Calculated properties

PBE run on Cs6OCl4 in R-3c, +2% biaxial strain in the (0001) plane finished: lattice constant a = 13.85 Å, lattice constant c = 16.77 Å, density = 3.416 g/cm³, mean distance to the nearest neighbour = 3.144 Å, shortest distance from Cl to its first shell of neighbours = 3.467 Å, longest distance from Cl to its first shell of neighbours = 3.958 Å; vs experimental value: unstrained Cs6OCl4 (R-3c): a = 13.247, c = 16.58 Å (diffraction)
PBE+U run on CrTeO3F in P21/c finished: lattice constant a = 5.083 Å, lattice constant b = 5.207 Å, lattice constant c = 12.82 Å, β of the conventional cell = 106.0 °; vs experimental value: a = 5.028, b = 5.073 Å (powder X-ray diffraction, on the paper's own axes)
PBE run on rock salt lutetium monosulfide finished: lattice constant a = 5.378 Å, density = 8.842 g/cm³, mean distance to the nearest neighbour = 2.689 Å; vs experimental value: a = 5.348 Å (diffraction)
r2SCAN run on SnSi7C8 in Cm, at 3 GPa finished: lattice constant a = 21.18 Å, lattice constant b = 3.122 Å, lattice constant c = 5.416 Å, density = 3.946 g/cm³, mean distance to the nearest neighbour = 1.884 Å, shortest distance from Sn to its first shell of neighbours = 2.053 Å
LDA run on GaAlSb2 in Cm finished: lattice constant a = 15.99 Å, lattice constant b = 4.300 Å, lattice constant c = 10.26 Å, density = 4.994 g/cm³, mean distance to the nearest neighbour = 2.630 Å, β of the conventional cell = 105.9 °
PBEsol run on Cu3TaAs2I2 in Cmm2, at 3 GPa finished: lattice constant a = 7.999 Å, lattice constant b = 7.872 Å, lattice constant c = 5.651 Å, density = 7.235 g/cm³, mean distance to the nearest neighbour = 2.428 Å, shortest distance from As to its first shell of neighbours = 2.355 Å
PBE run on PtPd3SiGe3 in Pm, +1% biaxial strain in the (001) plane finished: lattice constant a = 5.848 Å, lattice constant b = 3.639 Å, lattice constant c = 6.181 Å, density = 9.599 g/cm³, mean distance to the nearest neighbour = 2.505 Å, shortest distance from Ge to its first shell of neighbours = 2.527 Å
r2SCAN run on hexagonal rhenium diboride in P63/mmc finished: lattice constant a = 2.907 Å, lattice constant c = 7.471 Å, density = 12.62 g/cm³, mean distance to the nearest neighbour = 1.959 Å, shortest distance from B to its first shell of neighbours = 1.825 Å, longest distance from B to its first shell of neighbours = 1.825 Å; vs experimental value: a = 2.899, c = 7.493 Å (synchrotron powder XRD), density 12.68 g/cm³ (hexagonal, theoretical density)